Simulation summary

DFT (PBEsol) predicts that FeF2 (space group P42/mnm) (remark: not the ground state) has a lattice parameter a of 5.012 Å, a c-axis lattice parameter of 2.789 Å, a mass density of 4.450 g cm⁻³, a mean NN distance of 2.011 Å and a closest atom–atom distance of 2.011 Å. As measured, it has a = 4.679, c = 3.304 Å (rutile) and a density of 4.28 g/cm³ (rutile).
MACE-MPA-0 (machine-learned potential) predicts that Si substituting for Ga in Ga2AlAs3 (space group Imm2) (1 in 10) has a substitution energy E_sub of 0.78 eV.
DFT (PBE) gives a neutral Ir-on-In antisite (11-fold site) in LaIrIn5 (space group P4/mmm) (28-atom cell) a density of states within about 0.4 eV of the Fermi energy of 0.444 states/eV per atom.
DFT-LDA gives neutral O at an interstitial site in InSb (32-atom simulation cell) a largest host-atom relaxation distance of 0.468 Å.
WC predicts that the (11-20) surface of In2NAs (space group R3m) (5.8 Å film) has a calculated smallest valence-to-conduction band gap at the same k-point of 0.656 eV.
DFT (PBEsol) predicts that the (100) facet of orthorhombic ordered PtGe0.5Si0.5 (space group No. 31) (3.7 Å thick film) has a WF of 4.90 eV.
DFT (PBEsol) predicts that the (100) facet of orthorhombic CoCuAl2 (space group No. 31) (8.2 Å thick film) has a mean NN distance of 2.413 Å, a film thickness measured between the outermost atomic centers of 6.810 Å and a closest atom–atom distance of 2.339 Å.
vdW-DF-C09 gives a substitutional As impurity at the Se site in rock-salt SrSe (space group No. 225) (sublattice concentration 1/16) (remark: doubtful: it includes the strain energy of another functional's geometry) a substitution energy E_sub of 3.14 eV.
r²SCAN+D3(BJ) gives a substitutional In impurity at the Ge site in cubic Mg2Ge (sublattice concentration 1/16) (remark: doubtful: it includes the strain energy of another functional's geometry) a substitution energy E_sub of 1.34 eV.
optB86b-vdW gives a (0001) thin film of ordered Mg0.75Cd0.25 (about 10 Å thick, with gold in place of the outermost cadmium) a WF of 3.98 eV.
DFT (PBEsol) predicts that the (111) facet of Nb (6.7 Å thick film) has a calculated band-gap energy of 0.00 eV. As measured, bulk Nb (Im-3m) has a band gap of 0 eV (a metal, no gap).
AM05 gives the (11-20) facet of rhombohedral ordered AlP0.4As0.6 (space group No. 160) (8.0 Å thick film) (remark: doubtful: it includes the strain energy of another functional's geometry) a surface energy σ of 0.81 J/m2.
RPBE gives the (11-20) facet of hexagonal ordered NiSe0.5S0.5 (space group No. 187) (5.4 Å thick film) (remark: doubtful: it includes the strain energy of another functional's geometry) a surface energy σ of 0.45 J/m2.
r2SCAN meta-GGA gives HfZrTaNb2N5 (space group Imm2) an avg. distance from Hf to its 6 NNs of 2.203 Å.
DFT-LDA gives hexagonal CsMgCl3 (space group No. 194) a calculated widest band gap in the vicinity of the Fermi level of 4.748 eV and a calculated energy gap between occupied and unoccupied states of 4.748 eV. In the lab, CsMgCl3 (P63/mmc) shows a band gap of 8.5 eV.
DFT (PBE) gives InAs (space group Imm2) (under +3% of biaxial strain in the (110) plane) a calculated energy gap between occupied and unoccupied states of 0.000 eV.
r²SCAN+rVV10 predicts that the (010) facet of orthorhombic MgSiP2 (space group No. 33) (4.0 Å thick film) has an ionization potential (IP) of 6.15 eV.
PET-OMat-S (machine-learned potential) predicts that orthorhombic PdNiGeSi (space group No. 31) has a V/N of 14.4 Å^3/atom.
DFT (PBEsol) gives the (100) surface of ZrTiCoSi2 (space group I-4m2) (7.5 Å film) a WF of 4.14 eV.
DFT (PBE) predicts that a substitutional Ti impurity at the Mo site (site 1 of 2) in δ-MoN (space group No. 186) (sublattice concentration 1/16) (remark: doubtful: it includes the strain energy of another functional's geometry) has a substitution energy E_sub of -2.25 eV.
DFT (PBE) predicts that the (11-20) surface of InAlSbAs (space group P3m1) (6.6 Å film) has a mean NN distance of 2.565 Å, a film thickness measured between the outermost atomic centers of 4.908 Å and a closest atom–atom distance of 2.434 Å.
r2SCAN meta-GGA gives monoclinic ordered In0.5Ga0.5As0.25P0.25Sb0.5 (space group No. 8) a V/N of 28.0 Å^3/atom.
PBE+D3(BJ) predicts that monoclinic ordered Mg0.5Zn0.5I2 (space group No. 10) has a V/N of 32.4 Å^3/atom.
r²SCAN+D3(BJ) predicts that a 2D form of monoclinic Sn2GeSe6 (space group No. 12) (2-layer slab) has a hole effective mass m_h* harmonically averaged over directions of 0.340 m_e.